At the DFT-LDA level, ZrN (zirconium nitride) (space group Fm3̄m) (using the ZrC cell parameters) (remark: without LO-TO splitting) shows a highest Γ-point phonon frequency of 438 cm^-1.

At the r²SCAN level, GaInSb2 (space group C222) shows a cell volume per atom of 25.6 A^3/atom.

According to GGA-PBE, C15 W₂Hf (space group Fd3̄m) (ε = +1% along [111], all other strain components zero) has a density of states N(E) averaged over approximately EF ± 0.2 eV of 0.436 states/eV per atom, a strain energy per atom of 2.000 meV/atom and a longitudinal stress in uniaxial tension (+) or compression (−) of 3.509 GPa.

According to GGA-PBEsol, ordered Ta₀.₅Nb₀.₅P (space group P4/mmm) has an elastic tensor component C33 of 473.4 GPa, an elastic tensor component C44 of 44.83 GPa, a ν (Hill average) of 0.302, an aggregate compressional wave velocity VP of 5.916 km s⁻¹, an aggregate shear-wave velocity VS of 3.151 km s⁻¹ and a Debye temperature derived from elastic moduli of 417.7 K.

At the GGA-PBE level, NbIrCo2 (space group P4/mmm) shows a lowest optical phonon frequency at Γ (imaginary shown as negative) of 144.1 cm^-1.

At the r²SCAN level, rock-salt indium phosphide (remark: doubtful) shows an average vF of 7.052 10⁵ m/s.

At the optB88-vdW level, AlGaNP (space group Pmm2) shows a cell volume per atom of 15.5 A^3/atom.

According to PET-OMat-S (machine-learned potential), TiSi₂C₃ (space group I4̄m2) (biaxial ε∥ = +3%, (001) plane) has a cell volume per atom of 11.8 A^3/atom.

According to PET-OMAD-S (machine-learned potential), sulvanite-type copper vanadium selenide has a mean phonon thermal conductivity κph at a temperature of 300 K of 7.307 W/m-K and an average lattice thermal conductivity of the isotopically pure crystal at room temperature of 7.469 W/m-K. Measurements on Cu3VSe4 (P-43m) find a thermal conductivity of 7.07 W/(m K) (polycrystal, 99% dense, 323 K, less the electrons' part, laser flash with Dulong-Petit heat capacity).

According to revPBE, MgY₂B₆ (space group R3̄m) has a density of states N(E) averaged over approximately EF ± 0.4 eV of 0.309 states/eV per atom.

According to rigid-ion Morse (force field), MgZnO2 (space group R-3m) (+1.6% uniaxial strain along [1-100], other dimensions held) has a lowest optical phonon frequency at Γ (imaginary shown as negative) of 180.3 cm^-1.

At the PET-OMAD-S (machine-learned potential) level, BAlN₂ (space group R3m) shows a mean phonon thermal conductivity κph at a temperature of 300 K of 49.56 W/m-K, a phonon thermal conductivity perpendicular to the c-axis at room temperature of 55.99 W/m-K and an average lattice thermal conductivity of the isotopically pure crystal at room temperature of 50.51 W/m-K.